DFT results

Li1 Mo2 O8 Sm1 [P2/c, monoclinic] was studied in HSE06 (remark: 4f levels left out), where its calculated E_gap equals 4.6 eV.

Within GW (G0W0 from r²SCAN), As4 Ga4 Hg1 Se1 [R3m, rhombohedral] (start: r²SCAN) is found to have a calculated E_gap of 1.0 eV.

Mg2 Te3 Zn1 [Cc, monoclinic] was studied in G0W0 with spin-orbit coupling, where its calculated E_gap equals 3.3 eV.

K2 Pd2 Sn1 [P3̄m1, trigonal] was studied in r²SCAN+rVV10, where its calculated E_gap equals 0.0 eV.

Within r2SCAN, Fe3 H1 Ni4 [I4/mmm, tetragonal] is found to have a calculated E_gap of 0.0 eV.

Bi1 F1 Nb2 O6 [Imma, orthorhombic] was studied in HSE06, where its calculated E_gap equals 3.5 eV.

Within HSE06+D3, beta-TeO2 [Pbca] is found to have a calculated E_gap of 3.3 eV. Experimentally, it has an optical gap of 3.7 eV (optical absorption).

Within HSE06+D3, HgSnAs2 [I-42d] is found to have a calculated E_gap of 0.0 eV.